According to DFT-LDA, Zn2SiO4 (P-3m1) has an atomic volume of 10.3 Å^3/atom. Measurements on Zn2SiO4 (R-3) find a volume of 12.52 Å³/atom (diffraction).
According to SevenNet-l3i5 (machine-learned potential), ZrTa3C4 (I4/mmm) has an elastic tensor component C44 of 124.0 GPa, a ν_H of 0.272, a v_L (polycrystal) of 6.493 km s⁻¹, an aggregate shear-wave velocity V_S of 3.633 km s⁻¹ and an elastic Debye temperature θ_D of 531.1 K.
At the PET-OMat-S (machine-learned potential) level, LaPd4Zn (Cmmm) (-1.5% biaxial strain in the (100) plane) shows a lowest optical-branch frequency at the BZ center (negative for an imaginary mode) of 53.98 1/cm.
At the GGA-PBEsol level, Cd1 S2 Se1 Zn2 (I-4m2, No. 119) (at 3 GPa) shows an atomic volume of 21.2 Å^3/atom.
According to r²SCAN, Br2 I1 Li1 (P6_3/mmc, No. 194) has a density ρ of 3.866 g/cm3, a mean distance to the closest neighbouring atom of 2.742 angstrom, a unit-cell parameter a of 4.225 angstrom, a c of 16.32 angstrom and an average nearest-neighbor distance at the 6-coordinate Li site of 2.790 angstrom.
At the PET-OMAD-S+D3(BJ) (machine-learned potential) level, rutile SnO2 (+3% biaxial strain in the (100) plane) (remark: without LO-TO splitting) shows a top zone-centre optical mode of 719 1/cm. In experiments on unstrained SnO2 (rutile, P42/mnm), the highest zone-centre phonon is 776 cm⁻¹ (single crystal, B2g, Raman).
According to DFT-LDA, La1 O6 P1 Zr1 (P312, No. 149) has a reciprocal of the direction-averaged inverse hole effective mass of 1.114 mₑ.
At the PET-MAD-S 1.6 (machine-learned potential) level, Ga7 Zr1 (Fm-3m, No. 225) shows an atomic volume of 17.4 Å^3/atom.